Simulation summary

| crystal | symmetry | case | lab value | functional | remark | result |
|---|---|---|---|---|---|---|
| Li$_{2}$CaSiSe$_{4}$ | I$\bar{4}$ | - | - | DFT-LDA | - | volume 24.7 Å^3/atom |
| LiY$_{2}$AuO$_{2}$Te$_{2}$ | P$\bar{4}$m2 | - | - | HISS | - | calculated direct band gap 2.373 eV |
| Sc$_{2}$ZrN$_{3}$ | Immm | - | - | HSE12s | - | lowest q = 0 optical phonon frequency ν$_{opt}$ (minus sign if imaginary) 221.7 cm-1 |
| hexagonal zinc sulphide | - | strained +0.75% in shear between [0001] and [1$\bar{1}$00] | unstrained ZnS (2H, P63mc): band gap 3.91 eV (2 K, gap at Gamma) | GLLB-SC | - | calculated direct band gap 3.721 eV |
| HfTaMo2C4 | Cmmm | - | - | HSE06 hybrid DFT | - | volume 10.9 Å^3/atom |
| CaCd$_{3}$Zn | I4mm | - | - | AM05 | - | formation energy -0.18 eV per atom |
| chalcopyrite CuInS2 | I-42d | - | band gap 1.54 eV (direct) | HSE06 hybrid DFT | - | calculated energy gap 1.20 eV |
| Ta2WMoC4 | P3m1 | on the lattice of Ta2WMoN4 | - | WC | - | density of states N(E) averaged over approximately E$_{F}$ ± 0.2 eV 0.600 states/eV per atom |
| NaAgHgGeSSe$_{3}$ | P1 | +2% isotropic strain within the (010) plane | - | v2-sregTM | - | calculated direct band gap 0.583 eV |
| Pd$_{3}$Zn$_{2}$Al | Cmmm | - | - | HSE06 hybrid DFT | - | formation energy -0.84 eV per atom |
| PtCd2 | Cmcm | on the lattice of PtAg2 | - | DFT (PBEsol) | - | density of states N(E) averaged over approximately E$_{F}$ ± 0.2 eV 0.302 states/eV per atom; Drude plasma energy ħω_p averaged over directions 7.348 eV; orientation-averaged ρλ product 9.783 10⁻¹⁶ Ω m² |
| TaWRu$_{4}$ | Cmmm | - | - | DFT (PBEsol) | - | theoretical density 14.25 g/cc; mean nearest-neighbor separation 2.610 Å; a-axis lattice constant 4.342 Å; unit-cell parameter b 9.511 Å; c 4.339 Å; average nearest-neighbor distance at the 8-coordinate Ru site 2.732 Å |
| RbCd$_{4}$P$_{2}$Bi | R$\bar{3}$m | - | - | MS-PBEl | - | formation energy -0.14 eV per atom |
| LaGeN$_{2}$F | Cmcm | uniaxial strain ∥ [100]: -2.4% | - | DFT (PBEsol) | without LO-TO splitting | highest Γ-point phonon frequency 956 cm-1 |
| 2H-NbSe2 | P63/mmc | - | band gap 0 eV (a metal, no gap) | HISS | - | calculated energy gap 0.00 eV |
| LuAt$_{3}$ | Cmcm | - | - | r2SCAN+D3(BJ) | - | volume 42.2 Å^3/atom |
| RbRhSe$_{2}$ | R$\bar{3}$m | - | - | rev-vdW-DF2 | - | volume 23.9 Å^3/atom |
| brownmillerite-type Sr$_{2}$In$_{2}$O$_{5}$ | - | -1.2% isotropic strain within the (100) plane | - | r2SCAN meta-GGA | - | energy relative to the unstrained structure 2.331 meV atom⁻¹; average in-plane stress (σ$_{xx}$ + σ$_{yy}$)/2 (tensile > 0) -2.009 GPa |
| HfTe3 | P21/m | - | - | rVV10 | - | volume 30.3 Å^3/atom |
| NaAg$_{3}$ZrSe$_{4}$ | P$\bar{4}$3m | +2% (111) biaxial strain, out-of-plane dimension fixed | - | M08-HX | - | calculated energy gap 4.26 eV |
| strontium zinc oxysulfide (SrZnOS) | P6$_{3}$mc | - | - | PET-MAD-S 1.6 (machine-learned potential) | - | stiffness matrix element C44 36.15 GPa; Poisson's ratio ν$_{H}$ in the Hill approximation 0.293; isotropic aggregate V$_{P}$ 5.075 km/s; polycrystalline shear wave velocity 2.746 km/s; Debye temperature from elastic constants 341.1 K |
| nitrogen (N) | C222$_{1}$ | pressurized to 1 GPa | N2 (Pa-3): optical gap 8.5 eV (film, 6 K, VUV absorption) | r2SCAN+D3(BJ) | - | calculated energy gap 7.68 eV |
| Tl2BaPtO4 | I-4m2 | - | - | DFT (PBEsol) | - | density of states N(E) averaged over approximately E$_{F}$ ± 0.2 eV 1.183 states/eV per atom |
| InAl$_{2}$NP$_{2}$ | Imm2 | +1.5% isotropic strain within the (001) plane | - | HSE06 hybrid DFT | - | calculated energy gap 1.78 eV |
| TiSi2C3 | P3m1 | at 10 GPa | - | PET-OMAD-S (machine-learned potential) | - | volume 10.7 Å^3/atom |
| Ta$_{2}$Ti$_{2}$Ru | I4/mmm | - | - | DFT (PBEsol) | - | stiffness matrix element C33 224.3 GPa; stiffness matrix element C44 99.62 GPa; Drude plasma energy ħω_p averaged over directions 5.106 eV; basal-plane Drude plasma energy ħω_p 5.914 eV; intraband plasma frequency ω$_{p}$ (E ∥ c) 2.872 eV; orientation-averaged ρλ product 7.255 10⁻¹⁶ Ω m² |
| ordered SiS$_{1.5}$Se$_{0.5}$ | P1 | - | - | r2SCAN meta-GGA | - | calculated energy gap 2.83 eV |
| YLu$_{3}$Zr$_{2}$P$_{6}$ | Amm2 | +1.5% (010) biaxial strain, out-of-plane dimension fixed | - | r2SCAN meta-GGA | - | mean nearest-neighbor separation 2.717 Å; min. Lu–1NN distance 2.729 Å; longest Lu–X distance (X = first-shell neighbor) 2.822 Å |
| niobium disilicide (NbSi$_{2}$) | Cmcm | -1.2% isotropic strain within the (001) plane | - | PBEsol+DMFT | - | maximum PM-phase persistent d-shell moment 0.050 Bohr magnetons; largest instantaneous d-shell magnetic moment 1.702 Bohr magnetons; quasiparticle mass renormalisation 1.058 |
| V$_{2}$NiSi$_{2}$ | Immm | - | - | DFT-LDA | - | formation energy -0.56 eV per atom |
| pyrite-type GeN$_{2}$ | - | +1.5% isotropic strain within the (001) plane | - | DFT (PBEsol) | - | energy relative to the unstrained structure 6.654 meV atom⁻¹; average in-plane stress (σ$_{xx}$ + σ$_{yy}$)/2 (tensile > 0) 7.987 GPa |
| TiSn | Pnma | - | - | TM | - | calculated energy gap 0.00 eV |